Computed values

Experiment gives unstrained AsS3Tl3 (R3m) a volume of 26.41 Å³/atom (diffraction). AsS3Tl3 (R3m) ((0001) biaxial strain, ε = +0.8%) was studied in DFT (PBEsol), where its cell volume per atom equals 25.8 Å³ per atom.
Cs2KYBr6 (Fm-3m) (+3.6% biaxial strain in the (001) plane, other dimensions held) was studied in B3PW91, where its calculated band gap Eg equals 5.75 eV.
Within r2SCAN meta-GGA, Ag2AsCs4P (Amm2) is found to have a formation energy from the elements of -0.45 eV atom⁻¹.
Within r2SCAN+D3(BJ), C9H3Cl2NO2S (C2/c) is found to have a calculated direct gap Eg,dir of 2.868 eV.
In the lab, unstrained OPb (P4/nmm) shows a smallest direct gap of 2.84 eV (300 K, optical absorption). tetragonal OPb (under uniaxial strain of +2% in the [110] direction, other dimensions fixed) was studied in HSE06 hybrid DFT, where its calculated direct gap Eg,dir equals 3.174 eV.
Within HSE06 hybrid DFT, Br2Cr2OS (Pmmn) is found to have a magnetic moment of 1.00 μB/atom.
Within DFT-LDA, BiSc3Se2 (Immm) (remark: doubtful: it includes the strain energy of another functional's geometry) is found to have a formation energy from the elements of -1.36 eV atom⁻¹.
Within DFT (PBEsol), LaY2ScP4 (Imma) (-1.5% biaxial strain in the (001) plane) is found to have a cell volume per atom of 21.9 Å³ per atom.
Within MACE-MPA-0 (machine-learned potential), NbPt3 (I4/mmm) (remark: without LO-TO splitting) is found to have a highest phonon wavenumber at q = 0 (without LO–TO splitting) of 147 cm^-1.
Ag3HfNaTe4 (P-43m) (uniaxial strain ∥ [001]: +0.8%) was studied in DFT (PBEsol), where its hole eff. mass (directional harmonic avg.) equals 0.459 m₀, its strain energy per atom equals 0.151 meV/atom and its σ (uniaxial, tension positive) equals 0.237 GPa.
paramelaconite (Cu4O3) (uniaxial strain ∥ [100]: +0.75%) was studied in DFT (PBEsol), where its magnetic moment equals 0.13 μB/atom.
Within MVS, LuO6RuSr2 (P4/mmm) (remark: not the ground state; doubtful) is found to have a spin polarization near the Fermi level of 18.50 %.
Within r2SCAN meta-GGA, GaMn6Si5Zr (P-6m2) is found to have a magnetic moment of 0.90 μB/atom.
Pt3Ti2W (P3m1) (under an applied pressure of 9 GPa) was studied in DFT (PBEsol) (remark: doubtful: the average over energy may be far from the value at the Fermi level itself, and can even change the other way), where its density of electronic states g(E) within roughly 0.2 eV on either side of the Fermi level equals 1.080 states/eV per atom.
Ti2Pt3S6Se4 (P3m1) was studied in rev-vdW-DF2, where its density of electronic states g(E) within roughly 0.4 eV on either side of the Fermi level equals 0.292 states/eV per atom.
Measurements on Si0.2Ge0.8 (hexagonal (lonsdaleite, 2H) random alloy, P63/mmc) find a band gap of 0.57 eV (nanostructure, 4 K, photoluminescence). Ge4Si (R-3m) ((11-20) biaxial strain, ε = -2%) was studied in vdW-DF-C09 (remark: doubtful: the gap is so narrow that the bands may be crossed or inverted), where its calculated direct gap Eg,dir equals 0.160 eV.
Sr6TaSe8 (Fm-3m) was studied in SevenNet-0 (machine-learned potential) (remark: without LO-TO splitting), where its highest phonon wavenumber at q = 0 (without LO–TO splitting) equals 150 cm^-1.
Within DFT (PBEsol), FeV15 (Cmmm) is found to have a cell volume per atom of 12.7 Å³ per atom.
Within r2SCAN meta-GGA, Cs2CeCl6 (P-3m1) is found to have a stiffness matrix element C33 of 23.30 GPa, a stiffness matrix element C44 of 6.20 GPa, a Poisson's ratio from the Hill-averaged bulk and shear moduli of 0.287, a longitudinal sound speed in the polycrystalline material of 2.682 km/s, a polycrystalline transverse sound velocity of 1.466 km/s and a θD^el of 151.7 K.
Within PET-MAD-S 1.6 (machine-learned potential), As2Au4Ca (R-3m) is found to have a cell volume per atom of 20.1 Å³ per atom.
Within HSE06 hybrid DFT, Co3Cu2Fe3 (Cmmm) (remark: doubtful: the cell isn't fully relaxed) is found to have a formation energy from the elements of -0.09 eV atom⁻¹.
Hf4TeS (P-6m2) (P-6m2 order with 50% unlike pairs) was studied in PET-OMAD-S (machine-learned potential), where its stiffness matrix element C44 equals 90.66 GPa, its maximum zone-centre phonon frequency ω_max of the modelled cell equals 292.4 cm^-1, its relative energy vs. the P-6m2 ordering with 0% heteroatomic pairs equals 47.57 meV/atom, its Poisson's ratio from the Hill-averaged bulk and shear moduli equals 0.263, its longitudinal sound speed in the polycrystalline material equals 4.183 km/s and its polycrystalline transverse sound velocity equals 2.370 km/s.
TiMn2Fe5 (I4/mmm) (-1.5% biaxial strain in the (001) plane) was studied in r2SCAN meta-GGA (remark: doubtful), where its calculated band gap Eg equals 0.00 eV.
Within r2SCAN meta-GGA, beta-B4CoO7 (spins antiparallel between neighbouring (001) planes) is found to have a cell volume per atom of 7.6 Å³ per atom.